Computed values

We ran DFT-HSE06 on L12 TiAl3 (space group Pm-3m) (uniaxial [110] strain of -0.5%) and found that its lowest zone-centre optic mode frequency (negative when imaginary) is 268.4 cm⁻¹.

We ran DFT-HSE06 on HfNbCu (space group P4/nmm) and found that its lowest zone-centre optic mode frequency (negative when imaginary) is 59.08 cm⁻¹.

When rhombohedral Hg2Zn2S3Se (space group R3m) is calculated with DFT-r2SCAN, the lowest zone-centre optic mode frequency (negative when imaginary) is 19.24 cm⁻¹, the orientation-averaged phonon thermal conductivity at 300 K is 1.037 W/(m K), the κL (⊥ c, 300 K) is 1.352 W/(m K) and the directionally averaged lattice thermal conductivity at 300 K without isotope scattering is 1.055 W/(m K).

When triclinic MgCdSn2P2As2 (space group P1) is calculated with DFT-r2SCAN, the lowest zone-centre optic mode frequency (negative when imaginary) is 61.45 cm⁻¹.

When tetragonal Al8Ge (space group I4/mmm) is calculated with DFT-PBEsol, the lowest zone-centre optic mode frequency (negative when imaginary) is 87.03 cm⁻¹.

When rhombohedral MnS2 (space group R-3m) ((0001) in-plane biaxial strain of +3.6%, no out-of-plane cell relaxation) is calculated with r2SCAN+rVV10, the lowest zone-centre optic mode frequency (negative when imaginary) is 252.0 cm⁻¹.

When ScAuSn (F-43m) at ambient pressure is measured, the thermal conductivity is 11 W/(m K) (polycrystal, 295 K, less the electrons' part, flash diffusivity with Dulong-Petit heat capacity). When half-Heusler ScAuSn (space group F-43m) (at a pressure of 3 GPa) is calculated with DFT-PBEsol, the lowest zone-centre optic mode frequency (negative when imaginary) is 161.5 cm⁻¹, the orientation-averaged phonon thermal conductivity at 300 K is 13.64 W/(m K) and the directionally averaged lattice thermal conductivity at 300 K without isotope scattering is 13.79 W/(m K).

When cubic perovskite CsMgCl3 (at a pressure of 2 GPa) is calculated with DFT-PBEsol, the lowest zone-centre optic mode frequency (negative when imaginary) is 89.16 cm⁻¹, the direction-averaged optical dielectric constant is 3.174, the direction-averaged n(0) is 1.782 and the optical anisotropy Δn (ne − no) is 0.000.